Computed values

Ca2Pd4SiGeAs2 (Amm2) was studied in r²SCAN (remark: doubtful: the k-mesh, or the interpolation on it, may be too coarse), where its lattice constant a equals 6.045 Å and its lattice constant b equals 5.992 Å. InGaB2N4 (Amm2, No. 38) (uniaxial strain ε = +1.2% along [010]) was studied in r²SCAN, where its lattice constant a equals 2.872 Å, its lattice constant b equals 5.880 Å, its lattice constant c equals 8.844 Å, its density equals 5.830 g/cm³, its mean distance to the nearest neighbour equals 1.731 Å and its shortest distance from B to its first shell of neighbours equals 1.580 Å. Ba2BiTaO6 (C2/m) (-1% uniaxial strain along [001]) was studied in r²SCAN, where its lattice constant a equals 10.44 Å, its lattice constant b equals 6.074 Å, its lattice constant c equals 6.048 Å, its density equals 8.033 g/cm³, its mean distance to the nearest neighbour equals 2.166 Å and its shortest distance from O to its first shell of neighbours equals 1.992 Å. Within r²SCAN, ScGa2AlN4 (Cmmm) (+2% biaxial strain in the (010) plane) is found to have a lattice constant a of 6.149 Å, a lattice constant b of 8.334 Å, a lattice constant c of 3.082 Å, a density of 5.623 g/cm³, a mean distance to the nearest neighbour of 2.059 Å and a shortest distance from Ga to its first shell of neighbours of 2.085 Å. Cr4NiGaS8 (F-43m, No. 216) was studied in r²SCAN, where its lattice constant a equals 9.915 Å, its density equals 4.041 g/cm³ and its mean distance to the nearest neighbour equals 2.305 Å. Within r²SCAN, HfRuIrAl (F-43m, No. 216) (uniaxial strain ε = +1% along [111]) is found to have a lattice constant a of 6.252 Å, a density of 13.56 g/cm³, a mean distance to the nearest neighbour of 2.699 Å, a shortest distance from Al to its first shell of neighbours of 2.698 Å, a longest distance from Al to its first shell of neighbours of 2.734 Å and a mean transverse strain of -0.263 %. Within r2SCAN+D3(BJ), Zr3S2Se4 (P-3m1, No. 164) is found to have a lattice constant a of 3.749 Å, a lattice constant c of 18.19 Å, a density of 4.904 g/cm³, a mean distance to the nearest neighbour of 2.647 Å, a shortest distance from S to its first shell of neighbours of 2.580 Å and a longest distance from S to its first shell of neighbours of 2.580 Å. Within r²SCAN, Sn7C (P-43m, No. 215) is found to have a lattice constant a of 6.196 Å, a density of 5.885 g/cm³, a mean distance to the nearest neighbour of 2.506 Å, a shortest distance from Sn to its first shell of neighbours of 2.313 Å and a longest distance from Sn to its first shell of neighbours of 2.828 Å. SrLa2S2F4 (I4/mmm) (+0.5% biaxial strain in the (001) plane) was studied in HSE06, where its lattice constant a equals 4.075 Å, its lattice constant c equals 19.70 Å, its density equals 5.133 g/cm³, its mean distance to the nearest neighbour equals 2.610 Å, its shortest distance from S to its first shell of neighbours equals 2.906 Å and its longest distance from S to its first shell of neighbours equals 3.180 Å. Within r²SCAN, PdNi2Al (P4/mmm, No. 123) is found to have a lattice constant a of 3.621 Å, a lattice constant c of 3.722 Å, a density of 8.530 g/cm³, a mean distance to the nearest neighbour of 2.561 Å, a shortest distance from Al to its first shell of neighbours of 2.561 Å and a longest distance from Al to its first shell of neighbours of 2.597 Å. Within HSE06, Ga2Al5As2Sb5 (R3m) (+1.2% uniaxial strain along [0001]) is found to have a lattice constant a of 4.250 Å, a lattice constant c of 74.01 Å, a density of 4.446 g/cm³, a mean distance to the nearest neighbour of 2.582 Å, a shortest distance from Ga to its first shell of neighbours of 2.488 Å and a longest distance from Ga to its first shell of neighbours of 2.666 Å. Na2PbGeSe4 (Cm, No. 8) (+0.75% biaxial strain parallel to (010)) was studied in HSE06, where its lattice constant a equals 7.661 Å, its lattice constant b equals 10.26 Å, its lattice constant c equals 6.311 Å, its density equals 5.169 g/cm³, its mean distance to the nearest neighbour equals 2.587 Å and its shortest distance from Ge to its first shell of neighbours equals 2.354 Å. Within r²SCAN, TaAu5 (C2/m, No. 12) (+3% biaxial strain parallel to (001)) is found to have a lattice constant a of 12.68 Å, a lattice constant b of 2.962 Å, a lattice constant c of 5.937 Å, a density of 18.00 g/cm³, a mean distance to the nearest neighbour of 2.863 Å and a shortest distance from Ta to its first shell of neighbours of 2.860 Å. ScTiMn4 (F-43m, No. 216) (-1% biaxial strain parallel to (111)) was studied in PBEsol, where its lattice constant a equals 6.731 Å, its density equals 6.810 g/cm³, its mean distance to the nearest neighbour equals 2.500 Å, its shortest distance from Ti to its first shell of neighbours equals 2.773 Å, its longest distance from Ti to its first shell of neighbours equals 2.949 Å and its strain normal to the (111) plane equals 1.297 %. Measurements on BaSi6N8O (Imm2) find a = 8.063, b = 9.665, c = 4.831 Å (X-ray diffraction, on the paper's own axes). Within r²SCAN, BaSi6N8O (Imm2, No. 44) (-3.6% biaxial strain parallel to (001)) is found to have a lattice constant a of 7.828 Å, a lattice constant b of 9.366 Å, a lattice constant c of 4.916 Å, a density of 3.998 g/cm³, a mean distance to the nearest neighbour of 1.726 Å and a shortest distance from Ba to its first shell of neighbours of 2.798 Å. Within r²SCAN, Ta3MoAsP3 (Amm2, No. 38) is found to have a lattice constant a of 3.297 Å, a lattice constant b of 6.669 Å, a lattice constant c of 11.54 Å, a density of 10.56 g/cm³ and a mean distance to the nearest neighbour of 2.514 Å.